First-principles data

Crystal, Symmetry, expt., Method, Result
TiMoRe2, Fm-3m, -, PBE, calculated band gap 0.00 eV
trigonal MnAg2P2, "P-3m1, #164", -, "r²SCAN, from the Fermi surface", mean plasma frequency 4.90 eV
cubic K2SiF6, Fm-3m, formation enthalpy = -2956 kJ/mol (298 K), r²SCAN+rVV10, formation energy -3.46 eV/atom
orthorhombic plumbous oxide (PbO), "Ibam, #72", -, r2SCAN, net magnetic moment 0.00 μB/atom
monoclinic BiSbBr2, "C2/m, #12", -, HSE06, calculated least direct gap 1.08 eV
L12 scandium trialuminide, -, -, r2SCAN, phonon-limited resistivity at 300 K along the best direction in r2SCAN 6.29 μΩ cm; ratio of the highest to the lowest resistivity by direction in r2SCAN 1; phonon-limited resistivity at 77 K by Ziman's formula 0.45 μΩ cm; rise of the phonon-limited resistivity with temperature at 300 K in r2SCAN 0.41 % per K; Drude lifetime of the electrons at 300 K in r2SCAN 22.1 fs; plasma energy in r2SCAN 5.93 eV
orthorhombic Rb2PtH2I2, "Pmm2, #25", -, r²SCAN+rVV10, density 4.71 g/cm³; energy above competing phases 197 meV/atom; cohesive energy 2.98 eV/atom
PdO2, Pnnm, -, r²SCAN+rVV10, net magnetic moment 0.00 μB/atom
hexagonal SrV2H6, "P6/mmm, #191", -, r2SCAN, volume 9.8 Å³/atom
K2TiO2S, C2/c, -, "HSE06, of the electrons alone, at long wavelengths", birefringence 0.229; refractive index 1.852
cubic YbAg, "Pm-3m, #221", volume = 24.89 Å³/atom (diffraction), "PBEsol, at 300 K with vibrations", volume at 300 K with vibrations by PBEsol 23.25 Å³ per atom
orthorhombic BaBi2S4, "Pnma, #62", -, r2SCAN, static dielectric constant 42.6
trigonal NaTi2CO2, "P-3m1, #164", -, r²SCAN+rVV10, least plasma energy over polarisations 0.51 eV; share of sunlight that a flat surface absorbs 58 %; plasmonic quality −ε1/ε2 at 633 nm 0.00; reflectance at 633 nm 40 %
orthorhombic Sr3H3I2Br, "Cmme, #67", -, r²SCAN+rVV10, density 4.50 g/cm³; cohesive energy 3.37 eV/atom
hexagonal Au2TlBi, "P-6m2, #187", -, isotropic Eliashberg theory in PBEsol, superconducting temperature by isotropic Eliashberg theory 0.7 K
rhombohedral PbZrO3, R3m, PbZrO3 (Pbam): density = 8.3 g/cm³, r2SCAN, density 7.82 g/cm³; energy above competing phases 30 meV/atom